First-principles data

Al3InN4 (Cmmm); SevenNet-l3i5 (machine-learned potential); V/N 9.7 Å³/atom
Zn2InYSi2N6 (P1); r2SCAN; V/N 12.1 Å³/atom
Sc2Hf5ZrN2 (scandium hafnium zirconium nitride) (Amm2); PBEsol; V/N 18.0 Å³/atom
SnSiO4 (P21); MACE-MPA-0 (machine-learned potential) (remark: doubtful: it relaxed to a cell whose proportions differ from the given one's by over 8%); V/N 17.9 Å³/atom
ZrCeO2S2 (R3m); PBE+D3(BJ); V/N 18.1 Å³/atom
rock salt cadmium oxide; PBE; V/N 13.7 Å³/atom; vs experimental value: volume = 12.94 Å³/atom (diffraction)
tetragonal CsO2 (I4/mmm); MACE-MPA-0 (machine-learned potential); V/N 24.4 Å³/atom; vs experimental value: volume = 24.55 Å³/atom (diffraction)
BiCl3 (Pm-3m); r2SCAN; V/N 39.2 Å³/atom; vs experimental value: BiCl3 (Pna21): volume = 27.58 Å³/atom (diffraction)
Al2Ga2AsSb3 (Cm); vdW-DF-cx; V/N 28.1 Å³/atom
Fe3CoPdNi intermetallic (Cm); EAM (force field); V/N 12.1 Å³/atom
Si2GeSn (R3m); PBE; V/N 25.0 Å³/atom
Ag2Na2SeTe (P4mm); PET-OMAD-S (machine-learned potential); V/N 23.1 Å³/atom
MgCd2Zn3O6 (R3); SevenNet-0 (machine-learned potential); V/N 13.8 Å³/atom
PdNi4 intermetallic (R-3m); MACE-MPA-0 (machine-learned potential); V/N 12.0 Å³/atom
ScCoRh intermetallic (Imma); PBE; V/N 15.0 Å³/atom
Sb2Se2Te (R3m); PBE+D3(BJ); V/N 27.9 Å³/atom; vs experimental value: volume = 28.79 Å³/atom (diffraction)
BaCaZr2O6 (barium calcium zirconium oxide) (I-42m); MACE-MPA-0 (machine-learned potential); V/N 14.5 Å³/atom
PdCs2I2Br4 (I4/mmm); TPSS; V/N 38.2 Å³/atom; vs experimental value: volume = 36.38 Å³/atom (diffraction)
Ge2STe (P21/m); rVV10; V/N 26.0 Å³/atom
Mg3ZnO4 (Pm-3m); PET-OMat-S (machine-learned potential); V/N 9.8 Å³/atom
MgZnSe2 (magnesium zinc selenide) (R3m); PET-OMAD-S+D3(BJ) (machine-learned potential); V/N 23.4 Å³/atom
TiSi3O8 (P3m1); r2SCAN; V/N 18.6 Å³/atom
Si4C (R3m); PBEsol; V/N 15.7 Å³/atom
FeB-type titanium monosilicide (Pnma); PET-OMat-S (machine-learned potential); V/N 14.9 Å³/atom
RbK2CsI2Br2 (I-4m2); vdW-DF; V/N 46.5 Å³/atom
bismuth oxysulfide (Bi2O2S) (I4/mmm); PBEsol; V/N 17.3 Å³/atom
CdHgS2 (cadmium mercury sulfide) (P-4m2); PBE; V/N 26.5 Å³/atom
Si2CGe (P-4m2); PBEsol; V/N 15.1 Å³/atom
WIrRu2O8 (tungsten iridium ruthenium oxide) (P2/m); PET-OMat-S (machine-learned potential); V/N 11.1 Å³/atom
CaMgS2 (calcium magnesium sulfide) (R-3m); PET-MAD-S 1.6 (machine-learned potential); V/N 20.3 Å³/atom
δ-titanium hydride (Fm-3m); optB88-vdW; V/N 7.2 Å³/atom; vs experimental value: volume = 7.25 Å³/atom (diffraction)
NaLiNb2Br12 (Pc); PET-OMat-S+D3(BJ) (machine-learned potential); V/N 28.9 Å³/atom